Calculations on α-germanium(II) telluride (R3m) ((0001) in-plane biaxial strain of +3%) with r2SCAN+rVV10 yield an atomic volume of 28.1 Å3/atom. As measured, unstrained GeTe (Fm-3m) has a volume of 27.27 Å³/atom (diffraction). With LDA, we obtain for tetrairon mononitride (P-43m) a ΔH$_{f}$ of 0.02 eV/atom. Experimentally, Fe4N (P-43m) has a formation enthalpy of -11.1 kJ/mol (cubic, 298 K).